When La4AgS7 [C2/m] (+2.4% biaxial strain in the (010) plane) is calculated with GGA-PBEsol, the cell volume per atom is 24.8 A^3/atom. When CrCu4 [I4/m, No. 87] is calculated with r²SCAN, the cell volume per atom is 12.2 A^3/atom. When C4H12F4O2Se2Sn2 [P-1, No. 2] is calculated with rVV10, the cell volume per atom is 11.9 A^3/atom. When Ca2MoO5 [I4mm] is calculated with HSE, the cell volume per atom is 19.0 A^3/atom. When Lu2OS2 [P21/c] (at 2.5 GPa) is calculated with PET-MAD-S 1.6 (machine-learned potential), the cell volume per atom is 17.7 A^3/atom. We ran PET-MAD-S 1.6 (machine-learned potential) on Cd6ZnS3Te4 [R3m, No. 160] and found that its cell volume per atom is 29.8 A^3/atom. We ran HSE on ScAuAl [P-62m, No. 189] and found that its cell volume per atom is 18.4 A^3/atom. When Sc2InAuSe4 [P2/m] is calculated with GGA-PBEsol, the cell volume per atom is 22.7 A^3/atom. When half-Heusler TiPtGe (-1.2% biaxial strain in the (110) plane) is calculated with MS2, the cell volume per atom is 17.1 A^3/atom. We ran PET-OMAD-S+D3(BJ) (machine-learned potential) on KNbO3 [Amm2, No. 38] (at 7.5 GPa) and found that its cell volume per atom is 12.0 A^3/atom. Experimentally, KNbO3 (Amm2) at ambient pressure has a volume of 12.94 Å³/atom (diffraction). We ran OFR2 on SrAu2 [P6/mmm, No. 191] and found that its cell volume per atom is 24.8 A^3/atom. In the lab, SrAu2 (Imma) shows a volume of 24.15 Å³/atom (diffraction). When Ni2W2Si3Ge [P4mm, No. 99] is calculated with WC, the cell volume per atom is 13.1 A^3/atom. We ran PET-OMat-S (machine-learned potential) on Nb4C3P [R-3m, No. 166] and found that its cell volume per atom is 12.7 A^3/atom. When chalcopyrite MgSiP2 is calculated with r²SCAN, the cell volume per atom is 20.9 A^3/atom. Experimentally, it has a volume of 20.65 Å³/atom (diffraction). We ran LDA on Ca2AlGaN2 [P4mm, No. 99] and found that its cell volume per atom is 15.2 A^3/atom. When LiScZr2O6 [R3, No. 146] is calculated with SevenNet-0+D3(BJ) (machine-learned potential), the cell volume per atom is 12.0 A^3/atom. When TaMo2S4 [C2/m, No. 12] is calculated with GGA-PBEsol, the cell volume per atom is 16.0 A^3/atom. When Rb2K2AuBr2Cl [P2/m, No. 10] (+3.6% biaxial strain in the (001) plane) is calculated with BEEF-vdW, the cell volume per atom is 42.5 A^3/atom. When HRhS2 [Pmn2_1, No. 31] (-0.8% biaxial strain in the (010) plane) is calculated with r2SCAN+D3(BJ), the cell volume per atom is 15.5 A^3/atom. When ordered AlP0.25As0.75 [Amm2, No. 38] is calculated with rSCAN, the cell volume per atom is 22.3 A^3/atom. We ran GGA-PBEsol on LaAuZnBi2 [P3m1] and found that its cell volume per atom is 28.8 A^3/atom. When Cu2ZnCdGa2S6 [P1, No. 1] (+2.4% biaxial strain in the (001) plane) is calculated with GGA-PBEsol, the cell volume per atom is 20.0 A^3/atom. When Ba2Pb4HfO8 [I4/mmm, No. 139] (at 6 GPa) is calculated with r²SCAN, the cell volume per atom is 17.9 A^3/atom. We ran MACE-MPA-0 (machine-learned potential) on Cr3Fe3Ga2 [Pmmm] and found that its cell volume per atom is 12.5 A^3/atom. We ran GGA-PBEsol on B5P2Bi2Sb [R3m, No. 160] (-2.4% biaxial strain in the (11-20) plane) and found that its cell volume per atom is 15.5 A^3/atom. We ran GGA-PBEsol on ordered Hf1.5Ti0.5Pt3 [Amm2, No. 38] (+0.5% biaxial strain in the (001) plane) and found that its cell volume per atom is 16.9 A^3/atom. We ran HSE on CmSi2 [I4_1/amd, No. 141] (remark: doubtful: it relaxed to a cell whose proportions differ from the given one's by over 8%) and found that its cell volume per atom is 19.9 A^3/atom. When C3H20N4Te10 [Fmm2, No. 42] is calculated with r2SCAN+D3(BJ), the cell volume per atom is 18.7 A^3/atom. We ran HSE on Al4PAsSb2 [Cm, No. 8] and found that its cell volume per atom is 25.2 A^3/atom. We ran optB86b-vdW on Pb3SnS2Se2 [Pmm2, No. 25] and found that its cell volume per atom is 27.2 A^3/atom. We ran r²SCAN on Zr4GaB [P4/mcc] (at 5 GPa) and found that its cell volume per atom is 17.7 A^3/atom. We ran rVV10 on C12H8Br2AuN4 [P-1, No. 2] (at 10 GPa) (remark: doubtful: the cell isn't fully relaxed) and found that its cell volume per atom is 9.5 A^3/atom.